First-principles data

Crystal & Space group & Case & Functional & Theoretical band gap [eV] & experiment \\
\hline
defect chalcopyrite CdAl$_2$Te$_4$ & - & -1.5% equibiaxial strain in (001) & DFT-LDA & 1.5 & - \\
cubic barium zirconate & Pm$\bar{3}$m, no. 221 & R3m starting geometry & GW (G₀W₀@PBE) & 4.5 & optical gap 4.76 eV (assuming an indirect gap, at an unstated temperature, from a Tauc plot of transmission, on a single crystal) \\
cubic NaTaO3 & Pm-3m & +1.5% uniaxial strain along [001] & GW (G₀W₀@PBE) & 3.4 & unstrained NaTaO3 (perovskite): band gap 4.0 eV (approximate value) \\
Mg$_3$GaAlO$_6$ & R3m, no. 160 & uniaxial [0001] strain of +1.5%, laterally clamped & GGA-PBE & 2.8 & - \\
cubic perovskite cesium germanium bromide & - & - & GGA-PBEsol & 0.3 & - \\
BaCaZr$_2$O$_6$ & P4/mmm, no. 123 & - & r2SCAN meta-GGA & 3.8 & - \\
Na$_3$H$_6$TaO$_7$ & R3, no. 146 & +2.4% equibiaxial strain in (0001) & HSE06 hybrid DFT & 5.8 & - \\
Mg2Cd2Se3Te & Cm & -1.2% biaxial strain in the (001) plane & HSE06@PBE & 1.7 & - \\
AgCdSb$_3$ & I4mm, no. 107 & - & GGA-PBE & 0.0 & - \\
MgZnSi$_2$N$_4$ & P2$_1$, no. 4 & - & GGA-PBEsol & 3.7 & - \\
IrZrP$_2$ & P4/nmm, no. 129 & - & r2SCAN meta-GGA & 0.0 & - \\
PdNi$_3$Ge$_4$ & Pm, no. 6 & under 10 GPa pressure & GGA-PBE & 0.0 & - \\
PdAgCu2 & P4/mmm & - & GGA-PBE & 0.0 & - \\
beta-quartz silica & - & +3% equibiaxial strain in (0001), other strain components zero & HSE06@PBE & 7.0 & unstrained SiO2 (phase not stated): band gap 9.0 eV (indirect) \\
ZrSiC$_2$ & R3m, no. 160 & -0.8% [0001] uniaxial strain & rSCAN & 1.3 & - \\
Nb$_2$VN$_3$ & P$\bar{6}$m2, no. 187 & +3.6% equibiaxial strain in (0001) & r2SCAN meta-GGA & 0.0 & - \\
GaAlO$_3$ & R3c, no. 161 & uniaxial [1$\bar{1}$00] strain of +1%, laterally clamped & HSE06 hybrid DFT & 5.7 & GaAlO3 (alloy, R-3c): band gap 6.45 eV (film, XPS energy-loss onset) \\
HfVN$_2$ & P$\bar{6}$m2, no. 187 & - & DFT-LDA & 0.0 & - \\
Ti$_2$NbN$_3$ & Immm, no. 71 & +1% equibiaxial strain in (100) & GGA-PBE & 0.0 & - \\
Zr2GeSiO8 & Cmmm & - & HSE06@PBE & 3.2 & - \\
cubic SrTiO3 & Pm-3m & - & GGA-PBE & 1.8 & band gap 3.2 eV (powder, photoelectrochemical photocurrent spectrum) \\
SiGe & P$\bar{3}$m1, no. 164 & - & HSE06 hybrid DFT & 0.7 & Si0.5Ge0.5 (alloy, amorphous): optical gap 1.45 eV (film, hydrogenated a-Si,Ge:H, about 50 at.% Ge, glow discharge, Tauc plot) \\
TiPtSi & F-43m & - & GW (G₀W₀@PBEsol) & 1.3 & - \\
HfTaNb$_2$Si$_4$ & Pmmm, no. 47 & under 20 GPa pressure & revPBE & 0.0 & - \\
Al$_2$NP & P3m1, no. 156 & +0.75% equibiaxial strain in (0001) & HSE06+D3(BJ) & 0.3 & - \\
Y3Ti3Al2C2 & P4mm & +1.5% biaxial strain in the (100) plane & GGA-PBE & 0.0 & - \\
Cd₃SSeTe & #8 & Cm ordered phase, 57% dissimilar pairs & HSE06@PBE & 1.2 & - \\
Pb2GeSi5 & Cm & on the lattice of Sn2GeSi5 & WC & 0.0 & - \\
Pt$_8$GeSi$_7$ & Pm, no. 6 & in the Ni$_8$GeSi$_7$ lattice & GGA-PBEsol & 0.0 & - \\
HfV$_2$Si$_3$ & Cmmm, no. 65 & in the HfTi$_2$Si$_3$ lattice & LAK & 0.0 & - \\
In$_3$Ga$_3$WO$_{12}$ & R3, no. 146 & -1% equibiaxial strain in (0001) & HSE06@PBE & 3.4 & - \\
Cd$_3$Se$_2$Te & Cmc2$_1$, no. 36 & - & HSE06@PBE & 1.5 & - \\